First-principles data

| compound | symmetry | case | method | remark | result | observed |
|---|---|---|---|---|---|---|
| AsIn₂AlO₆ | R3, rhombohedral | - | LAK | - | calculated smallest direct gap 3.334 eV | - |
| NiCaO₃ | P6₃mc, hexagonal | - | evGW0@r2SCAN | - | calculated smallest direct gap 3.795 eV | - |
| alpha-Bi₂SeO₅ | - | biaxially strained by +4.5% in the (010) plane, cell otherwise fixed | rVV10 | - | calculated smallest direct gap 2.831 eV | - |
| SnNb2O6 | C2/c | - | PBE0 | - | calculated smallest direct gap 3.322 eV | - |
| Hg₅MgTe₆ | P3m1, trigonal | +1.5% [112̄0] uniaxial strain | HSE06 hybrid DFT | - | calculated smallest direct gap 0.203 eV | - |
| C₃Br₃N₃ | C2/c, monoclinic | - | HSE06+D3(BJ) | - | calculated smallest direct gap 4.809 eV; hole mass (harmonic mean over directions) 3.575 m_e; shear modulus (Hill average) 5.78 GPa; Young's modulus (Hill average) 14.85 GPa; Poisson's ratio (Hill average) 0.285 | - |
| hexagonal TiZnO₃ | - | - | HSEsol | - | calculated smallest direct gap 4.789 eV | band gap = 3.1 eV |
| SnS₂ | R3̄m, rhombohedral | -2.4% [11̄00] uniaxial strain | rev-vdW-DF2 | - | calculated smallest direct gap 0.949 eV | unstrained SnS2 (P-3m1): smallest direct gap = 2.88 eV (optical measurement) |
| SnRb₂ClBr₅ | I4mm, tetragonal | - | HSE06 hybrid DFT | - | calculated smallest direct gap 2.690 eV | - |
| Zn₄Hg₄SeSTe₆ | P1, triclinic | biaxial ε_∥ = +3.6%, (001) plane | r2SCAN meta-GGA | doubtful: the gap is so narrow that the bands may be crossed or inverted | calculated smallest direct gap 0.068 eV | - |
| Cd2Zn2Se3Te | C2 | - | HSE06 hybrid DFT | - | calculated smallest direct gap 1.814 eV | - |
| SnGeBi₄Te₈ | C2/m, monoclinic | - | DFT-LDA | - | calculated smallest direct gap 0.530 eV | - |
| K3Nb2S11 | C2/c | - | AM05 | - | calculated smallest direct gap 1.466 eV | - |
| SrAg2C2O6 | P-3 | - | HSE06 hybrid DFT | - | calculated smallest direct gap 4.797 eV | - |
| Zn3SbI3 | Pm | - | HSE12 | - | calculated smallest direct gap 2.117 eV | - |
| MgBa₂S₂Br₂ | I4/mmm, tetragonal | biaxial ε_∥ = +1.2%, (001) plane | HSE06 hybrid DFT | - | calculated smallest direct gap 3.886 eV; energy relative to the unstrained cell 2.084 meV/atom; mean in-plane stress, positive in tension 0.982 GPa | - |
| HfSe2 | P42/nmc | - | HSE06 hybrid DFT | - | calculated smallest direct gap 0.889 eV; hole mass (harmonic mean over directions) 0.310 m_e | HfSe2 (1T, P-3m1): smallest direct gap = 2.02 eV (reflectivity) |
| C₄H₈Cl₂N₈Zn | P2₁/c, monoclinic | at a pressure of 1.5 GPa | r2SCAN+rVV10 | - | calculated smallest direct gap 4.871 eV | - |
| CTe2 | P42/mnm | - | PBEsol+D3 | - | calculated smallest direct gap 1.266 eV | - |
| C₆H₈O₅ | P2/c, monoclinic | - | RS-DDH | - | calculated smallest direct gap 5.822 eV | - |
| AgNCO | P2₁/m, monoclinic | at a pressure of 1.5 GPa | GW (G0W0@PBE) | - | calculated smallest direct gap 4.960 eV | - |
| RhNaS₂ | P3̄m1, trigonal | - | LC-ωPBE | - | calculated smallest direct gap 7.246 eV | - |
| TaLiSe₂ | P6₃/mmc, hexagonal | with the lattice vectors of LiTaS₂ | HSE06@PBE | - | calculated smallest direct gap 2.170 eV | - |
| C10H6O6 | C2/c | at 1.5 GPa | r2SCAN+rVV10 | - | calculated smallest direct gap 2.422 eV | - |
| AlGa₃NP₃ | Amm2, orthorhombic | - | HSE06 hybrid DFT | - | calculated smallest direct gap 0.246 eV | - |
| Kr | Fm3̄m, cubic | at a pressure of 1.5 GPa | HSE06+D3 | - | calculated smallest direct gap 8.804 eV | Kr (solid, Fm-3m) at ambient pressure: band gap = 11.7 eV (from Wannier series limit, n=2 and 3 lines, optical exciton series) |
| BiInSr₂O₂Te₃ | Cm, monoclinic | - | r2SCAN meta-GGA | - | calculated smallest direct gap 0.870 eV | - |
| scheelite-type WBaO₄ | I4₁/a, tetragonal | biaxial ε_∥ = -1.5%, (001) plane | GGA-PBEsol | - | calculated smallest direct gap 4.756 eV | - |
| Ga₂Al₅P₆As | R3m, rhombohedral | - | HSE06 hybrid DFT | - | calculated smallest direct gap 2.755 eV | - |
| ordered In₀.₂₅Al₀.₇₅P | Amm2, orthorhombic | biaxially strained by +2% in the (100) plane, cell otherwise fixed | HSE06 hybrid DFT | - | calculated smallest direct gap 2.163 eV | - |
| ZnN₃ | P2₁/c, monoclinic | with the lattice vectors of HgN₃ | HSE06+D3 | doubtful: a control may not isolate what it is meant to, or may not be quite as described | calculated smallest direct gap 3.452 eV | - |
| Pb₄S₂SeTe | R3m, rhombohedral | - | r2SCAN50 | - | calculated smallest direct gap 2.654 eV | - |